Simulation summary

| formula | symmetry | system | functional | remark | volume per atom [Å³ per atom] | experimental value |
|---|---|---|---|---|---|---|
| β-bismuth(I) iodide | C2/m | +1.5% biaxial strain in the (001) plane | revPBE+D3 | - | 42.3 | unstrained BiI (C2/m): volume 39.78 Å³/atom (diffraction) |
| sodium bismuth disulfide (NaBiS₂) | R3̄m | +2.25% biaxial strain in the (0001) plane | LDA | - | 23.5 | - |
| scandium orthoniobate (ScNbO₄) | P4̄m2 | - | LAK | - | 10.9 | - |
| ScGa₂PO₇ | Cm | -0.75% uniaxial strain along [010] | LDA | - | 11.4 | - |
| Hf₄Nb₂CN₅ | P3̄m1 | - | PET-OMAD-S (machine-learned potential) | - | 11.2 | - |
| RuWCN | Pmm2 | - | PBE | - | 10.2 | - |
| In₂GaNAs₂ | P3m1 | - | RPBE | - | 24.1 | - |
| YGe2NbO8 | I-4 | - | LDA | - | 10.3 | - |
| PtNiGeSi | Pm | - | PET-OMAD-S (machine-learned potential) | - | 14.0 | - |
| Si₂GeSn | Pmm2 | +1% biaxial strain in the (001) plane | GFN1-xTB (tight binding) | - | 24.9 | - |
| Mg₂CdZnSe₄ | Pm | -1% uniaxial strain along [100] | revPBE | - | 27.4 | - |
| scandium orthoaluminate perovskite | Pnma | +1.5% uniaxial strain along [001] | MACE-MPA-0 (machine-learned potential) | - | 9.6 | unstrained ScAlO3 (Pnma): volume 9.30 Å³/atom (293 K, diffraction) |
| Ga₃AlN₃P | P3m1 | - | PET-MAD-S 1.6 (machine-learned potential) | - | 13.1 | - |
| NiGaF₅ | Cmcm | - | PBE+U | - | 12.7 | - |
| titanium disulphide (TiS₂) | P3̄m1 | +1.5% biaxial strain in the (0001) plane | PBE+D3(BJ) | - | 18.4 | unstrained TiS2 (P-3m1): volume 18.96 Å³/atom (diffraction) |
| thortveitite-type Mn2P2O7 | C2/m | - | PBE | - | 11.9 | volume 11.45 Å³/atom (diffraction) |
| BeSnCTe | I2₁2₁2₁ | - | PBEsol | - | 19.0 | - |
| scandium sesquioxide (Sc₂O₃) | C2/m | -2.4% uniaxial strain along [001] | PET-OMat-S (machine-learned potential) | - | 12.2 | unstrained Sc2O3 (Ia-3): volume 11.80 Å³/atom (diffraction) |
| InGaAsSb | R3m | -1.5% biaxial strain in the (0001) plane | PBE+D3(BJ) | - | 28.6 | - |
| NbRu | R3̄m | - | PET-MAD-S 1.6 (machine-learned potential) | doubtful: it relaxed to a cell whose proportions differ from the given one's by over 8% | 16.1 | NbRu (P4/mmm): volume 15.21 Å³/atom (diffraction) |
| CoPt2Cu | P-6m2 | - | EAM (force field) | - | 12.7 | - |
| cubic lanthanum aluminium oxide | Pm3̄m | at 6 GPa | PBEsol+D3 | - | 10.4 | LaAlO3 (Pm-3m) at ambient pressure: volume 11.08 Å³/atom (diffraction) |
| HgZnSSe | P3m1 | - | Stillinger-Weber (force field) | - | 24.0 | - |
| Pd2SiGe | P21 | -3% uniaxial strain along [010] | PET-MAD-S 1.6 (machine-learned potential) | - | 15.4 | - |
| D022 NbAl3 | I4/mmm | - | MS2 | - | 15.8 | - |
| Cd3S2Se | I4/mmm | - | PET-MAD-S 1.6 (machine-learned potential) | - | 21.1 | - |
| hexagonal diamond Si | P63/mmc | +3.6% biaxial strain in the (0001) plane | spline MEAM (force field) | - | 21.2 | unstrained Si (Fd-3m): volume 20.02 Å³/atom (298 K, diffraction) |
| GeSi₃O₈ | C2/m | -0.8% biaxial strain in the (001) plane | SevenNet-0 (machine-learned potential) | - | 8.4 | - |
| NaAlTe₂ | I4/mcm | +1.5% uniaxial strain along [100] | PBEsol | - | 27.9 | - |
| TiPtSi₂ | Pmn2₁ | - | PET-OMAD-S (machine-learned potential) | - | 14.1 | - |
| Mn₃Co₃In₂N₂ | Pmmm | - | PBEsol | - | 11.1 | - |
| HfZr₂VN₄ | P4mm | +1% biaxial strain in the (001) plane | PBE | - | 11.6 | - |